Simulation summary

PET-OMAD-S (machine-learned potential) gives MgZn [Cmcm] an atomic volume of 17.6 A^3/atom. DFT-PBEsol predicts that cubic trisodium antimonide [Fm3̄m] (-1% uniaxial strain along [001]) has a lowest Γ-point phonon frequency excluding acoustic modes (imaginary reported as negative) of 85.97 cm-1. DFT (r2SCAN) predicts that rutile germanium(IV) oxide (+1.8% shear strain between [001] and [100]) (remark: doubtful: the cell may not be fully relaxed) has a lowest Γ-point phonon frequency excluding acoustic modes (imaginary reported as negative) of 166.6 cm-1 and an average ε∞ of 4.010. In the lab, unstrained GeO2 (P42/mnm) shows an electronic permittivity of 4.1 (in the basal plane). OFR2 gives AlSnCu [Ima2] a density of states within about 0.4 eV of the Fermi energy of 0.315 states/eV per atom. DFT (r2SCAN) predicts that Pb₅GeSe₆ [C2/m] has an atomic volume of 28.3 A^3/atom. DFT (r2SCAN) predicts that Y₄ZrNbZn₆ [C2/m] has a density of states within about 0.4 eV of the Fermi energy of 0.777 states/eV per atom. DFT-PBEsol predicts that Li2CaMgBr4Cl2 [P1] (+2% uniaxial strain along [010], other dimensions held) has an ε(0) of 9.1. PET-MAD-S 1.6 (machine-learned potential) gives Lu₄Se₅S [P1̄] (remark: without LO-TO splitting) a highest Γ-point phonon frequency of 267 cm-1. DFT (r2SCAN) gives Ba₂SrLa₃Ca₆ [I4mm] a density of states within about 0.4 eV of the Fermi energy of 1.418 states/eV per atom. LAK gives CdSnPAs [I2₁2₁2₁] a hole conductivity effective mass (directional harmonic mean) of 0.153 m0. TPSS gives Ti₂IrB₂ [P4/mbm] a formation energy from the elements of -0.98 eV per atom. DFT (LDA) predicts that kesterite Li₂CuPS₄ has an atomic volume of 17.5 A^3/atom.